Simulation summary

PET-OMat-S (machine-learned potential) predicts that Ta3NbAl8 (P3m1) has a minimum optical phonon frequency ω_min at the Γ point (imaginary modes negative) of 88.67 cm^-1.
GGA-PBE predicts that Cr2CN (No. 166) (AFM, alternating (11-20) planes) has a near-Fermi-level density of states (DOS, window half-width ≈ 0.4 eV) of 0.848 states/eV per atom, a max. atomic spin moment ms of 1.692 Bohr magnetons and a total energy with respect to the ferromagnetically initialized calculation of 8.34 meV per Cr atom.
r²SCAN predicts that CSi7 (No. 38) (+1.2% biaxial strain parallel to (100)) has a V/N of 17.7 Å^3/atom.
DFT-LDA gives NaGaF4 (No. 166) a ρ of 4.410 g/cm3, a mean NN distance of 2.020 Å, an a-axis lattice constant of 3.579 Å, a length of lattice vector c of 17.17 Å and a mean distance d_avg of the 8 nearest atoms from the Ga site of 2.052 Å.
GGA-PBEsol predicts that Gd2CuO4 (I4/mmm) (-1.5% uniaxial strain along [001]) has a net spin moment of 2.00 μ_B/atom.
PET-OMAD-S (machine-learned potential) gives hollandite-type KIr4O8 (No. 87) (-3% biaxial strain parallel to (001)) a strain energy per atom of 13.75 meV/atom and an average in-plane stress (tensile positive) of -6.304 GPa.
GGA-PBEsol predicts that ordered Cs0.5Rb0.5I (No. 123) (remark: without LO-TO splitting) has a highest optical phonon frequency at Γ of 74 cm^-1.
optB88-vdW gives P2Se5 (No. 43) (+1.2% biaxial strain parallel to (100)) a V/N of 29.4 Å^3/atom. As measured, unstrained P2Se5 (P21/c) has a volume of 26.97 Å³/atom (295 K, diffraction).
GGA-PBEsol predicts that Na3NbS4 (No. 215) (remark: doubtful) has a reciprocal of the direction-averaged inverse hole effective mass of 4.306 mₑ.
r²SCAN predicts that ordered GaP0.5As0.5 (No. 115) (+0.5% biaxial strain parallel to (100)) has a strain energy per atom of 0.595 meV/atom and an average in-plane stress (tensile positive) of 0.883 GPa.
optB88-vdW gives CuScCl4 (No. 10) (with the lattice vectors of CuInCl4) (remark: doubtful) a reciprocal of the direction-averaged inverse hole effective mass of 2.192 mₑ.
GGA-PBEsol predicts that CaLaAlO4 (No. 107) (+3% (110) biaxial strain, out-of-plane dimension fixed) has a calculated band gap of 2.92 eV.